Benchmark for BaCa4Cu2N4 (P4/ncc)

Volume. Calculations give 19.21 Å³/atom with DFT-HSE06 and 19.11 Å³/atom with DFT-r2SCAN. Experiment gives 19.39 Å³/atom (diffraction).